First-principles data

Calculations on MoNiAl2 in Fm-3m with DFT (LDA) yield a volume of 13.0 Å³ per atom. With MACE-MPA-0 (machine-learned potential), we obtain for AlCu2Mo in F-43m, cubic a lowest optical phonon at the zone centre (negative if imaginary) of 146.4 cm⁻¹. Calculations on AlTi2C MAX phase in P63/mmc, hexagonal (ε_biax = +1.5% in the (0001) plane) with DFT-r2SCAN yield a density of states within about 0.2 eV of the Fermi level of 0.328 states/eV per atom, an energy relative to the unstrained cell of 6.802 meV/atom and a mean in-plane stress, positive in tension of 5.144 GPa. Calculations on sudburyite (PdSb) in P63/mmc with DFT-PBE yield a volume of 21.1 Å³ per atom. In the lab, it shows a volume of 20.10 Å³/atom (diffraction).